Computed values

| Crystal | Space group | Theory | Result | experiment |
|---|---|---|---|---|
| As2PtTi2 | P63/mmc | DFT (r2SCAN) | nearest neighbours (Pt–As) 2.33 Å; nearest neighbours (Ti–As) 2.65 Å | - |
| La4Bi2N2Se | C2/m | r2SCAN+rVV10 | interband ε2 (0.5 eV) 2.6; interband ε2 (0.75 eV) 2.4; interband ε2 (1 eV) 3.5; interband ε2 (1.25 eV) 3.8; interband ε2 (1.5 eV) 3.1; interband ε2 (2 eV) 3.7 | - |
| C23H32N4 | P1 | r2SCAN+rVV10 | elastic constant (C24) -0.9 GPa; elastic constant (C25) -3.4 GPa; elastic constant (C26) -3.1 GPa; elastic constant (C34) -3.3 GPa; elastic constant (C35) -4.4 GPa; elastic constant (C36) 0.5 GPa | - |
| AuLa6S5 | C2/m | r2SCAN+rVV10 | states at the Fermi level per eV per atom of its element (La 5d) 0.75; states at the Fermi level per eV per atom of its element (La 4f) 0.13; states at the Fermi level per eV per atom of its element (Au 5d) 0.043; states at the Fermi level per eV per atom of its element (S 3p) 0.069 | - |
| Rh2SrZn9 | I41/amd | DFT (r2SCAN) | nearest neighbours (Rh–Zn) 2.56 Å; nearest neighbours (Sr–Zn) 3.34 Å | - |
| F5HPb2 | Cmcm | r2SCAN+rVV10 | field gradient Vzz (Pb) -8.66 ×10²¹ V/m²; field gradient's asymmetry (Pb) 0.25; field gradient Vzz (H) 0.95 ×10²¹ V/m²; field gradient's asymmetry (H) 0.10; quadrupole coupling size (H) 0.066 MHz; highest NQR line (H) 0.051 MHz | - |
| MoNb2Se6 | C2/m | r2SCAN+rVV10 | shear modulus 22.9 GPa; Young's modulus 58.1 GPa; Poisson ratio 0.27; density 6.33 g/cm³; hydrostatic bulk modulus 36.5 GPa; universal anisotropy index 4.4 | - |
| BrI5Rb2V | Fmm2 | r2SCAN+U+rVV10 | mean Bader charge (Rb) 0.85 e; mean Bader charge (V) 1.49 e; mean Bader charge (I) -0.52 e; mean Bader charge (Br) -0.57 e | - |
| BaGeSe4Zn | Ama2 | hybrid DFT (HSE06) | computed least direct gap 2.54 eV; computed band gap with spin-orbit coupling 2.28 eV; computed least direct gap with spin-orbit coupling 2.52 eV | band gap = 2.46 eV (powder) |
| CuTi(PO4)2 | P21/m | DFT (r2SCAN) | elastic constant (C46) 15.4 GPa | - |
| yttrium(III) fluoride (YF3) | P63/m | DFT (r2SCAN) | electron effective mass 2.10 m_e | - |
| Al3CuPd2 | P-3m1 | DFT (r2SCAN) | electrons per atom (filled shells, Pd 4d) 9.4; band centre from the Fermi level (filled shells, Pd 4d) -4.41 eV; electrons per atom (filled shells, Cu 3d) 9.7; band centre from the Fermi level (filled shells, Cu 3d) -3.98 eV; electrons per atom (filled shells, Al 3p) 2.3; band centre from the Fermi level (filled shells, Al 3p) -4.45 eV | - |